Simulation summary

formula; space group; case; observed; theory; remark; result
RuNiSi2; Pmn21; -; -; SevenNet-0 (machine-learned potential); -; lowest zone-centre optic mode frequency (negative when imaginary) 97.05 cm⁻¹
TiPdSi2; Pmn21; -; -; PBE; -; V/N 14.6 Å^3/atom
TaSi; P63/mmc; (0001) surface, 9.8 Å film; -; LDA; doubtful; mean density of states in a window of roughly ±0.2 eV centred on EF 0.444 states/eV per atom
Mg2SnSiN4(100) slab; I-4, tetragonal; 11.8 Å thick layer; -; PBE+D3; -; theoretical lowest direct bandgap 0.237 eV
Si3Ge3N8; R3, rhombohedral; V_Ge^{0}, calculated in a cell of 28 atoms; -; PBEsol; -; "total spin moment per cell 4 μB; largest single-site spin moment (m_max) 0.478 μB"
CsRbF2; R-3m; (11-20) surface, 8.4 Å film; -; HSE06@PBE; -; theoretical band-gap energy 6.20 eV
Li3Ga2; R-3m, rhombohedral; -; volume = 15.30 Å³/atom (diffraction); r²SCAN; doubtful; V/N 14.8 Å^3/atom
rhombohedral GeSe; R3m, rhombohedral; 2D sheet, 2 ML; GeSe (Pnma): electron affinity = 4.27 eV (ionisation energy less the band gap); rSCAN; doubtful; electron affinity χ 4.54 eV
InGa4As5(11-20) slab; R3m, rhombohedral; 8.1 Å thick layer; -; PBEsol; -; electron affinity χ 4.01 eV
CaCuP; P63/mmc, hexagonal; Pb_Cu, site fraction 1/8; -; PET-MAD-S 1.6 (machine-learned potential); -; substitution energy 2.53 eV
PdNiGe(100) slab; P4/nmm, tetragonal; 5.5 Å thick layer; -; PBE; -; work function φ 4.57 eV
cubic Laves phase ZrMo2; -; Hf_Zr, site fraction 1/8; -; PBE; -; mean density of states in a window of roughly ±0.4 eV centred on EF 0.629 states/eV per atom